{"compound": "trigonal YScGaN3", "space_group": "P3m1", "method": "rVV10", "remark": "doubtful: it includes the strain energy of another functional's geometry", "E_f [eV/atom]": -1.21}
{"compound": "hexagonal CsMgBr3 (cesium magnesium tribromide)", "space_group": "P63/mmc", "method": "LDA", "cell volume per atom [A^3/atom]": 30.2}
{"compound": "trigonal GaAl2P3", "space_group": "P3m1", "method": "PET-OMAD-S (machine-learned potential)", "elastic modulus C44 [GPa]": 37.78, "Hill-averaged Poisson ratio": 0.275, "empirically predicted hardness H_V [GPa]": 6.519, "isotropic aggregate V_P [km/s]": 6.867, "shear sound speed (polycrystalline) [km/s]": 3.828, "θ_D from elastic constants [K]": 464.8}
{"compound": "monoclinic ZrO2", "space_group": "P21/c", "system": "at 3 GPa", "method": "HSE06@PBE", "calculated band-gap energy [eV]": 5.68, "measured": "ZrO2 (P21/c) at ambient pressure: band gap 5.5 eV"}
{"compound": "rutile germania", "system": "(001) biaxial strain, ε = -1.5%", "method": "PBEsol", "calculated smallest direct gap [eV]": 1.727, "measured": "unstrained GeO2 (rutile, P42/mnm): band gap 4.68 eV (10 K, optical absorption)"}
{"compound": "antifluorite beryllium carbide", "system": "(001) biaxial strain, ε_∥ = +3%, ε_⊥ = 0", "method": "GW (G0W0@PBE)", "calculated smallest direct gap [eV]": 4.683}
{"compound": "rutile stannic oxide", "system": "at 4 gigapascals", "method": "PBEsol", "G_H [GPa]": 85.86, "E_VRH [GPa]": 226.8, "elastic modulus C11 [GPa]": 243.1, "elastic modulus C12 [GPa]": 190.3, "elastic modulus C13 [GPa]": 160.5, "measured": "SnO2 (P42/mnm) at ambient pressure: shear modulus 101.8 GPa (single crystal, average of measured elastic constants), Young's modulus 233 GPa, C11 262 GPa (single crystal, ultrasonic pulse superposition), C12 177.2 GPa (single crystal), C13 155.5 GPa (single crystal)"}
{"compound": "rhombohedral NaInSe2", "space_group": "R-3m", "method": "PBEsol", "elastic modulus C13 [GPa]": 22.23, "elastic modulus C33 [GPa]": 61.01, "elastic modulus C44 [GPa]": 22.63, "Hill-averaged Poisson ratio": 0.251, "isotropic aggregate V_P [km/s]": 3.826, "shear sound speed (polycrystalline) [km/s]": 2.208}
{"compound": "SiSn", "space_group": "P-6m2", "system": "-1.6% biaxial strain in the (0001) plane", "method": "PBE0", "calculated smallest direct gap [eV]": 1.643}
{"compound": "antifluorite lithium telluride", "method": "PBEsol", "Hill-averaged Poisson ratio": 0.222, "isotropic aggregate V_P [km/s]": 3.869, "shear sound speed (polycrystalline) [km/s]": 2.312, "θ_D from elastic constants [K]": 270.5}
{"compound": "A15 Nb3Pb", "space_group": "Pm-3n", "method": "PET-MAD-S 1.6 (machine-learned potential)", "cell volume per atom [A^3/atom]": 19.3, "measured": "volume 18.30 Å³/atom (diffraction)"}
{"compound": "tetragonal ordered Sc0.5Al0.5N", "space_group": "P-4m2", "method": "WC", "effective mass of electrons [m₀]": 0.62}
{"compound": "tetragonal SrRh2P2", "space_group": "I4/mmm", "method": "r2SCAN", "DOS near E_F (about ±0.2 eV) [states/eV per atom]": 0.577, "ħω_p (directional average) [eV]": 4.377, "intraband plasma energy for polarisation parallel to the basal plane [eV]": 4.522, "free-carrier plasma energy in the c direction [eV]": 4.073, "(ρλ)_avg over directions [10⁻¹⁶ Ω m²]": 13.81, "ab-plane ρ × λ [10⁻¹⁶ Ω m²]": 12.61}
{"compound": "Hf4CN3", "space_group": "Pm-3m", "method": "PBEsol", "θ_D from elastic constants [K]": 537.2}
{"compound": "half-Heusler ScNiSb", "system": "(111) biaxial strain, ε = +1%", "method": "PET-OMat-S (machine-learned potential)", "strain energy [meV per atom]": 2.427, "mean biaxial stress (tension positive) [GPa]": 1.965}
{"compound": "rhombohedral C (carbon)", "space_group": "R-3m", "system": "(0001) biaxial strain, ε = -1.5%", "method": "LDA", "calculated band-gap energy [eV]": 0.00, "measured": "C (diamond, Fd-3m): band gap 5.45 eV (undoped)"}